DFT results

[DFT (PBEsol)] MnFeNi (Pmmm) (remark: doubtful): lattice constant a = 2.440 angstrom, b-axis lattice constant = 3.502 angstrom, c-axis length = 7.337 angstrom, D_calc = 8.978 g/cm³, mean nearest-neighbour (NN) spacing = 2.410 angstrom, shortest nearest-neighbor distance = 2.355 angstrom
[DFT (PBEsol)] dhcp cobalt (P63/mmc): lattice constant a = 2.463 angstrom, c-axis length = 7.975 angstrom, D_calc = 9.339 g/cm³, mean nearest-neighbour (NN) spacing = 2.449 angstrom, shortest nearest-neighbor distance = 2.449 angstrom; vs observed: Co (α, hexagonal, P63/mmc): density 8.9 g/cm³
[DFT (PBEsol)] tantalum carbide (TaC), (001)-oriented slab, ~9 Å thick: lattice constant a = 3.142 angstrom, mean nearest-neighbour (NN) spacing = 2.124 angstrom, thickness between the outermost atoms = 6.762 angstrom
[DFT (PBE)] gallium arsenide (GaAs): lattice constant a = 5.747 angstrom, D_calc = 5.061 g/cm³, mean nearest-neighbour (NN) spacing = 2.489 angstrom, shortest nearest-neighbor distance = 2.489 angstrom; vs observed: a = 5.653 Å (300 K, bulk), density 5.316 g/cm³ (zincblende, 300 K)
[DFT (PBE)] Au3 Rb1 Se2 (P-3m1), bismuth dopant on a selenium site, 1 of 12 replaced: lattice constant a = 6.150 angstrom, c-axis length = 5.863 angstrom, mean distance between the dopant and its 3 nearest neighbours = 2.737 angstrom, per-atom volume change ΔV/V0 = -0.326 %
[DFT (PBE)] SnGe2SeTe2 (Cm): lattice constant a = 14.17 angstrom, b-axis lattice constant = 4.232 angstrom, c-axis length = 6.097 angstrom, D_calc = 5.903 g/cm³, mean nearest-neighbour (NN) spacing = 2.816 angstrom, β angle of the conventional unit cell = 113.0 deg
[PBE+D3(BJ)] SnSSe (P21/m): lattice constant a = 8.792 angstrom, b-axis lattice constant = 3.750 angstrom, c-axis length = 8.798 angstrom, D_calc = 5.281 g/cm³, mean nearest-neighbour (NN) spacing = 2.625 angstrom, β angle of the conventional unit cell = 95.04 deg
[r2SCAN meta-GGA] potassium molybdate (K2MoO4) (C2/m): lattice constant a = 12.36 angstrom, b-axis lattice constant = 6.051 angstrom, c-axis length = 7.517 angstrom, D_calc = 3.120 g/cm³, mean nearest-neighbour (NN) spacing = 2.033 angstrom, β angle of the conventional unit cell = 115.6 deg; vs observed: a = 12.348, b = 6.081, c = 7.538 Å (X-ray diffraction, on the paper's own axes), density 3.105 g/cm³ (monoclinic, X-ray powder diffraction)
[r2SCAN meta-GGA] Ge1 Si2 Sn1 (P-4m2), aluminum dopant on a silicon site, 1 of 16 replaced: lattice constant a = 4.084 angstrom, c-axis length = 5.824 angstrom, mean distance between the dopant and its 4 nearest neighbours = 2.547 angstrom, per-atom volume change ΔV/V0 = 0.544 %
[PBE+D3(BJ)] Mo1 S3 Se1 W1 (P3m1), bismuth dopant on a sulfur site (site 2 of 3), dopant: Bi, 16.7%: lattice constant a = 3.196 angstrom, c-axis length = 12.76 angstrom, mean distance between the dopant and its 3 nearest neighbours = 2.957 angstrom, per-atom volume change ΔV/V0 = 4.992 %
[DFT-LDA] Ni1 Pd1 Si1 (P-62m), platinum dopant on a palladium site, dopant: Pt, 16.7%: lattice constant a = 6.032 angstrom, c-axis length = 3.431 angstrom, mean distance between the dopant and its 11 nearest neighbours = 2.616 angstrom, per-atom volume change ΔV/V0 = 0.282 %
[DFT (PBE)] Ca3BN3 (P4/mmm): lattice constant a = 3.571 angstrom, c-axis length = 8.169 angstrom, D_calc = 2.759 g/cm³, mean nearest-neighbour (NN) spacing = 1.910 angstrom, shortest nearest-neighbor distance = 1.354 angstrom; vs observed: a = 3.549, c = 8.214 Å (diffraction)